Computed values

rhombohedral Cs$_{2}$PbLa$_{2}$S$_{5}$ [R3m] | r2SCAN+rVV10 | net magnetic moment: 0.00 μB/atom
monoclinic MgSe$_{2}$I [P2] | HSE06 | calculated band gap: 1.82 eV
TeI6 [P-1] | r2SCAN+rVV10 | calculated least direct gap: 1.22 eV
orthorhombic TaRhPt$_{2}$ [Cmcm] | r2SCAN | shear modulus: 118 GPa | Young's modulus: 311 GPa
Nb2Zn [I4/mmm] | r2SCAN | net magnetic moment: 0.00 μB/atom
CrB-type zirconium cobalt | r2SCAN | largest atomic moment: 0.98 μB | magnetisation: 0.00 T | size of the spin polarisation at Fermi level: 0.0 % | lead of parallel spins over the best other order: -48 meV per magnetic atom
stishovite (SiO2) [P42/mnm] | r2SCAN | shear modulus: 226.4 GPa | Young's modulus: 546 GPa; vs observed: shear modulus = 220 GPa (stishovite, 298 K, Voigt-Reuss-Hill average), Young's modulus = 536.2 GPa (single crystal, Hill average of measured single-crystal constants)
cubic Ag$_{3}$NbSe$_{4}$ [P$\bar{4}$3m] | r2SCAN+rVV10 | volume: 28.8 Å³/atom
monoclinic lead magnesium tungstate [C2/m] | r2SCAN | formation energy: -2.09 eV/atom
orthorhombic CdVO$_{3}$ [Pnma] | PBE | net magnetic moment: 0.20 μB/atom; vs observed: net moment = 0.2 μB/atom (roughly, at 2 K, by SQUID magnetometry, on a polycrystal)
tetragonal Rb$_{2}$MnPdCl$_{6}$ [P4/mmm] | r2SCAN+U+rVV10 | density: 3.66 g/cm³ | energy above competing phases: 11 meV/atom
Mg2Zr5Pt [I4/mcm] | r2SCAN | formation energy: -0.15 eV/atom
CsMn3O6 [Cm] | r2SCAN | net magnetic moment: 0.00 μB/atom
hexagonal Tl$_{2}$Zr(BO$_{3}$)$_{2}$ [P6$_{3}$] | r2SCAN+rVV10 | shear modulus: 21 GPa | Young's modulus: 53 GPa
triclinic Cs$_{3}$Rb$_{2}$(SCN)$_{5}$ [P1] | r2SCAN | formation energy: -0.52 eV/atom
rhombohedral Li$_{5}$Sn$_{2}$ [R$\bar{3}$m] | r2SCAN | volume: 18.0 Å³/atom; vs observed: volume = 18.37 Å³/atom (diffraction)
tetragonal Cs$_{3}$Li$_{2}$Tl$_{3}$Br$_{12}$ [P$\bar{4}$m2] | r2SCAN+rVV10 | density: 5.16 g/cm³ | energy above competing phases: 25 meV/atom | cohesive energy: 2.84 eV/atom
Cs2ZnVF6 [Fm-3m] | r2SCAN+U (remark: the magnetic order is undecided) | largest atomic moment: 2.34 μB | magnetisation: 0.23 T | lead of parallel spins over the best other order: 0.0 meV per magnetic atom
Y2HfO5 [C2/c] | HSE06 | calculated band gap: 6.25 eV
tetragonal CuBeS$_{2}$ [I$\bar{4}$2d] | r2SCAN+rVV10 | formation energy: -0.68 eV/atom
tetragonal scandium niobate [I4$_{1}$/a] | r2SCAN | net magnetic moment: 0.00 μB/atom
rhombohedral Ra$_{2}$HgWO$_{6}$ [R$\bar{3}$] | r2SCANh | volume: 15.5 Å³/atom
orthorhombic KScO$_{2}$ [Pna2$_{1}$] | HSE06 | calculated band gap: 5.15 eV
RbLaO2 [R-3m] | HSE06 | calculated least direct gap: 4.83 eV